formula  symmetry  theory  result  measured
tetragonal GaCuCl₄  P4̄2c  r2SCAN+rVV10  mean atomic volume 23.6 Å^3/atom  volume 24.90 Å³/atom (288 K, diffraction)
orthorhombic Y₂CaSrO₅  Cmcm  GGA-PBE  magnetic moment per atom 0.00 μB/atom  -
orthorhombic lithium metasilicate  Cmc2₁  TASK  calculated offset of the lowest direct gap above the band gap from the TASK meta-GGA 0.29 eV  -
Na2PdC2  P-3m1  r2SCAN+rVV10  B0 51 GPa  -
LiAsSe2  Pca21  r²SCAN  net Bader charge of selenium -0.73 e  -
orthorhombic GaZn₂AgS₄  Pmn2₁  HSEsol  calculated smallest direct gap 2.80 eV; mass per unit volume 4.50 g/cm^3; ΔE vs. competing phases 5 meV atom⁻¹  -
hexagonal Pt₂YKAs₂  P6₃/mmc  r²SCAN  mass per unit volume 7.95 g/cm^3; atomisation energy per atom 4.66 eV per atom; N(EF) 0.53 per eV per atom  -
orthorhombic HgAgSI  P222₁  r²SCAN  mass per unit volume 6.43 g/cm^3; ΔE vs. competing phases 45 meV atom⁻¹; atomisation energy per atom 2.13 eV per atom  HgAgSI (high-temperature orthorhombic): density 6.67 g/cm³ (directly measured density)